Simulation summary

AlCuF4 (space group P-43m) (pressure: 4 GPa) was studied in DFT-r2SCAN, where its calculated smallest direct gap equals 0.999 eV. Within PET-OMAD-S (machine-learned potential), double perovskite TaLa2NaO6 (-1.5% (001) biaxial strain, out-of-plane dimension fixed) is found to have an energy relative to the unstrained cell of 4.695 meV/atom and a mean in-plane stress, positive in tension of -3.731 GPa. Sn2Cd2SiO8 (space group C2/m) (pressure: 2.5 GPa) was studied in DFT-PBEsol, where its volume equals 12.6 Å³ per atom. Within DFT-PBEsol, MnTaGe (space group P-62m) is found to have a density of states within about 0.2 eV of the Fermi level of 0.592 states/eV per atom, a spin polarisation near the Fermi level of 34.65 % and a largest spin moment on one atom of 0.756 μB. Hg2BiSbO6 (space group R-3) was studied in DFT-PBEsol, where its onset of strong absorption (10 per μm) equals 2.018 eV, its reflectance at 589 nm equals 32.39 %, its refractive index at 589 nm equals 3.448, its refractive index at 193 nm equals 2.014 and its extinction coefficient at 193 nm equals 1.092. Within SCAN, antifluorite dirubidium oxide is found to have a calculated smallest direct gap of 2.447 eV. Within vdW-DF-cx, antiperovskite InSc3N (space group Pm-3m) (under uniaxial strain of +0.5% in the [001] direction) is found to have a volume of 17.5 Å³ per atom. Experimentally, unstrained InSc3N (Pm-3m) has a volume of 17.60 Å³/atom (diffraction). Within HSE12s, Y2PdCu3Ga4 (space group P-4m2) is found to have a density of states within about 0.2 eV of the Fermi level of 0.400 states/eV per atom.